Computed values

Hf4Ti4C5 (C2/m) | SevenNet-l3i5 (machine-learned potential) | G<sub>VRH</sub>: 79.53 GPa | VRH-averaged elastic modulus E: 205.7 GPa | frequency of the highest optical mode at Γ in the computed cell: 715.9 cm^-1 | Hf<sub>8</sub>C<sub>5</sub>–Ti<sub>8</sub>C<sub>5</sub> mixing energy (R-3m endmembers as reference): 44.18 meV per atom | Poisson's ratio from the Hill-averaged bulk and shear moduli: 0.293 | longitudinal wave speed c<sub>L</sub> in a polycrystal: 5.556 km/s
ordered PbSe<sub>0.25</sub>S<sub>0.75</sub> (Pm-3m, cubic) | PET-OMat-S (machine-learned potential) | G<sub>VRH</sub>: 24.87 GPa | VRH-averaged elastic modulus E: 63.70 GPa | PbS–PbSe mixing energy (Fm-3m endmembers as reference): 10.60 meV per atom | Poisson's ratio from the Hill-averaged bulk and shear moduli: 0.281 | longitudinal wave speed c<sub>L</sub> in a polycrystal: 3.302 km/s | polycrystalline shear wave velocity: 1.824 km/s
HgZn2Te3 (P3m1) | Stillinger-Weber (force field) | G<sub>VRH</sub>: 18.12 GPa | VRH-averaged elastic modulus E: 48.42 GPa | C11: 79.50 GPa | C12: 38.39 GPa | C13: 33.68 GPa | C33: 72.94 GPa
Sc<sub>2</sub>Ga<sub>3</sub>AlN<sub>6</sub> (P3m1, trigonal) | PET-MAD-S 1.6 (machine-learned potential) | G<sub>VRH</sub>: 138.6 GPa | VRH-averaged elastic modulus E: 348.1 GPa | C11: 472.4 GPa | C12: 147.8 GPa | C13: 97.08 GPa | C33: 511.8 GPa
Ti<sub>4</sub>NbRu<sub>5</sub> (P4/m, tetragonal) | PBEsol | G<sub>VRH</sub>: 111.7 GPa | VRH-averaged elastic modulus E: 290.0 GPa | C11: 399.7 GPa | C12: 178.8 GPa | C13: 140.7 GPa | C33: 434.6 GPa
In<sub>5</sub>Al<sub>2</sub>P<sub>6</sub>As (Imm2, orthorhombic) | PBE | G<sub>VRH</sub>: 33.99 GPa | VRH-averaged elastic modulus E: 86.58 GPa
Co4C (Pm-3m) | PET-OMat-S (machine-learned potential) | G<sub>VRH</sub>: 85.28 GPa | VRH-averaged elastic modulus E: 226.1 GPa | C11: 393.1 GPa | C12: 127.7 GPa | C44: 62.94 GPa
GdYN2 (P4/mmm) | PET-OMat-S (machine-learned potential) | G<sub>VRH</sub>: 109.7 GPa | VRH-averaged elastic modulus E: 264.2 GPa | C11: 293.7 GPa | C12: 76.82 GPa | C13: 75.82 GPa | C33: 297.7 GPa
BaCa<sub>2</sub>As<sub>2</sub> (Cmc2<sub>1</sub>, orthorhombic) | SevenNet-l3i5 (machine-learned potential) | G<sub>VRH</sub>: 17.30 GPa | VRH-averaged elastic modulus E: 44.46 GPa
CoNiFe14N4 (I4/mmm) | PET-OMat-S (machine-learned potential) | G<sub>VRH</sub>: 35.60 GPa | VRH-averaged elastic modulus E: 98.43 GPa | frequency of the highest optical mode at Γ in the computed cell: 604.2 cm^-1 | CoFe<sub>7</sub>N<sub>2</sub>–NiFe<sub>7</sub>N<sub>2</sub> mixing energy (P4/mmm endmembers as reference): 0.145 meV per atom
ordered GaP<sub>0.8</sub>As<sub>0.2</sub> (Cm, monoclinic) | MACE-MPA-0+D3(BJ) (machine-learned potential) | G<sub>VRH</sub>: 41.52 GPa | VRH-averaged elastic modulus E: 107.0 GPa | Poisson's ratio from the Hill-averaged bulk and shear moduli: 0.288 | empirically estimated Vickers hardness: 6.270 GPa | longitudinal wave speed c<sub>L</sub> in a polycrystal: 5.643 km/s | polycrystalline shear wave velocity: 3.077 km/s
rocksalt lead(II) selenide (Fm-3m, cubic) | r2SCAN | G<sub>VRH</sub>: 28.88 GPa | VRH-averaged elastic modulus E: 72.93 GPa | C11: 125.4 GPa | C12: 14.15 GPa | C44: 18.01 GPa | Poisson's ratio from the Hill-averaged bulk and shear moduli: 0.263 [lab value: shear modulus = 26.2 GPa (isotropic average of measured elastic constants), Young's modulus = 65.2 GPa (300 K, ultrasonic pulse-echo), C11 = 124 GPa (cubic), C12 = 19.3 GPa (rock salt, 298 K), C44 = 16 GPa (cubic), Poisson's ratio = 0.27 (polycrystal)]
InGaN2 (P-4m2) | PET-MAD-S 1.6 (machine-learned potential) | G<sub>VRH</sub>: 77.26 GPa | VRH-averaged elastic modulus E: 199.7 GPa | GaN–InN mixing energy (F-43m endmembers as reference): 49.67 meV per atom | Poisson's ratio from the Hill-averaged bulk and shear moduli: 0.293 | longitudinal wave speed c<sub>L</sub> in a polycrystal: 6.317 km/s | polycrystalline shear wave velocity: 3.421 km/s
ordered ZnSe<sub>0.5</sub>Te<sub>0.5</sub> (Pmn2<sub>1</sub>, orthorhombic) | Stillinger-Weber (force field) | G<sub>VRH</sub>: 32.13 GPa | VRH-averaged elastic modulus E: 84.52 GPa
YScAlN<sub>3</sub> (P3m1, trigonal) | PET-MAD-S 1.6 (machine-learned potential) | G<sub>VRH</sub>: 121.5 GPa | VRH-averaged elastic modulus E: 300.0 GPa | C11: 355.9 GPa | C12: 124.5 GPa | C13: 78.60 GPa | C33: 422.7 GPa
YScTa<sub>2</sub>O<sub>8</sub> (P1, triclinic) | MACE-MPA-0 (machine-learned potential) | G<sub>VRH</sub>: 76.30 GPa | VRH-averaged elastic modulus E: 199.7 GPa | frequency of the highest optical mode at Γ in the computed cell: 778.6 cm^-1 | YTaO<sub>4</sub>–ScTaO<sub>4</sub> mixing energy (P21 endmembers as reference): 7.038 meV per atom
W<sub>3</sub>Mo<sub>4</sub> (C2/m, monoclinic) | MACE-MPA-0 (machine-learned potential) | G<sub>VRH</sub>: 130.8 GPa | VRH-averaged elastic modulus E: 347.2 GPa | Poisson's ratio from the Hill-averaged bulk and shear moduli: 0.327 | longitudinal wave speed c<sub>L</sub> in a polycrystal: 6.031 km/s | polycrystalline shear wave velocity: 3.055 km/s | Debye temperature (elastic): 406.1 K
In9Al2GaSe12 (P31m) | MACE-MPA-0+D3(BJ) (machine-learned potential) | G<sub>VRH</sub>: 15.66 GPa | VRH-averaged elastic modulus E: 40.20 GPa | frequency of the highest optical mode at Γ in the computed cell: 334.6 cm^-1 | In<sub>3</sub>GaSe<sub>4</sub>–In<sub>3</sub>AlSe<sub>4</sub> mixing energy (P3m1 endmembers as reference): -2.993 meV per atom
Nb<sub>3</sub>W (Fm-3m, cubic) | PET-MAD-S 1.6 (machine-learned potential) | G<sub>VRH</sub>: 28.82 GPa | VRH-averaged elastic modulus E: 80.89 GPa | frequency of the highest optical mode at Γ in the computed cell: 194.5 cm^-1 | ΔE<sub>mix</sub> vs. Im-3m Nb and Im-3m W: -11.66 meV per atom | Poisson's ratio from the Hill-averaged bulk and shear moduli: 0.403 | longitudinal wave speed c<sub>L</sub> in a polycrystal: 4.034 km/s
antifluorite dimagnesium germanide | LDA | G<sub>VRH</sub>: 47.94 GPa | VRH-averaged elastic modulus E: 112.8 GPa | C11: 122.4 GPa | C12: 25.80 GPa | C44: 47.69 GPa | Poisson's ratio from the Hill-averaged bulk and shear moduli: 0.176 [lab value: shear modulus = 46.9 GPa (single crystal, isotropic average of measured single-crystal elastic constants), C11 = 118 GPa (single crystal, 298 K, adiabatic), C12 = 23 GPa (sound velocities), C44 = 46.5 GPa]
MgZnCd<sub>4</sub>O<sub>6</sub> (C2, monoclinic) | SevenNet-0+D3(BJ) (machine-learned potential) | G<sub>VRH</sub>: 22.51 GPa | VRH-averaged elastic modulus E: 63.13 GPa | frequency of the highest optical mode at Γ in the computed cell: 512.6 cm^-1 | MgZn<sub>5</sub>O<sub>6</sub>–MgCd<sub>5</sub>O<sub>6</sub> mixing energy (C2 endmembers as reference): 5.857 meV per atom
Ga3ScAl2N6 (P31m) | MACE-MPA-0+D3(BJ) (machine-learned potential) | G<sub>VRH</sub>: 89.70 GPa | VRH-averaged elastic modulus E: 228.7 GPa | C11: 309.9 GPa | C12: 135.1 GPa | C13: 85.45 GPa | C33: 297.1 GPa
KNaSbNbO<sub>6</sub> (F-43m, cubic) | SevenNet-0 (machine-learned potential) | G<sub>VRH</sub>: 100.1 GPa | VRH-averaged elastic modulus E: 248.9 GPa | frequency of the highest optical mode at Γ in the computed cell: 821.3 cm^-1 | Poisson's ratio from the Hill-averaged bulk and shear moduli: 0.243 | longitudinal wave speed c<sub>L</sub> in a polycrystal: 7.854 km/s | polycrystalline shear wave velocity: 4.578 km/s
Zr<sub>2</sub>Nb<sub>3</sub>Si<sub>2</sub>N<sub>3</sub> (Cm, monoclinic) | MACE-MPA-0 (machine-learned potential) | G<sub>VRH</sub>: 56.87 GPa | VRH-averaged elastic modulus E: 153.5 GPa | frequency of the highest optical mode at Γ in the computed cell: 479.8 cm^-1
chalcopyrite AgInSe2 (I-42d) | r²SCAN+rVV10 | G<sub>VRH</sub>: 12.19 GPa | VRH-averaged elastic modulus E: 34.01 GPa | C11: 64.80 GPa | C12: 49.62 GPa | C13: 49.41 GPa | C33: 62.24 GPa
In<sub>4</sub>AsPN<sub>2</sub> (P-42m, tetragonal) | PBEsol | G<sub>VRH</sub>: 31.08 GPa | VRH-averaged elastic modulus E: 83.31 GPa | In<sub>4</sub>AsP<sub>3</sub>–In<sub>4</sub>AsN<sub>3</sub> mixing energy (P-43m endmembers as reference): 56.45 meV per atom | Poisson's ratio from the Hill-averaged bulk and shear moduli: 0.340 | empirically estimated Vickers hardness: 4.694 GPa | longitudinal wave speed c<sub>L</sub> in a polycrystal: 4.630 km/s
NaMg<sub>4</sub>LaBi<sub>4</sub> (P2/m, monoclinic) | PBEsol | G<sub>VRH</sub>: 21.24 GPa | VRH-averaged elastic modulus E: 53.34 GPa
HfSnS<sub>2</sub>Se<sub>2</sub> (Cm, monoclinic) | PBEsol (remark: doubtful) | G<sub>VRH</sub>: 21.45 GPa | VRH-averaged elastic modulus E: 53.97 GPa | Poisson's ratio from the Hill-averaged bulk and shear moduli: 0.258
ordered AlP<sub>0.8</sub>As<sub>0.2</sub> (I-4, tetragonal) | PET-OMAD-S+D3(BJ) (machine-learned potential) | G<sub>VRH</sub>: 40.88 GPa | VRH-averaged elastic modulus E: 105.5 GPa | C11: 129.6 GPa | C12: 56.33 GPa | C13: 66.27 GPa | C33: 120.1 GPa
LiBiHf<sub>2</sub>O<sub>6</sub> (R3, rhombohedral) | SevenNet-l3i5 (machine-learned potential) | G<sub>VRH</sub>: 52.33 GPa | VRH-averaged elastic modulus E: 134.3 GPa | C11: 187.1 GPa | C12: 76.34 GPa | C13: 60.82 GPa | C33: 164.4 GPa
Zn<sub>6</sub>SeTe<sub>5</sub> (C2, monoclinic) | Stillinger-Weber (force field) | G<sub>VRH</sub>: 23.66 GPa | VRH-averaged elastic modulus E: 62.71 GPa | Poisson's ratio from the Hill-averaged bulk and shear moduli: 0.325 | longitudinal wave speed c<sub>L</sub> in a polycrystal: 4.034 km/s | polycrystalline shear wave velocity: 2.054 km/s | Debye temperature (elastic): 227.4 K
BiSbSeTe<sub>2</sub> (R3m, rhombohedral) | PBE+D3(BJ) | G<sub>VRH</sub>: 24.52 GPa | VRH-averaged elastic modulus E: 60.79 GPa | C11: 82.74 GPa | C12: 20.00 GPa | C13: 26.28 GPa | C33: 48.09 GPa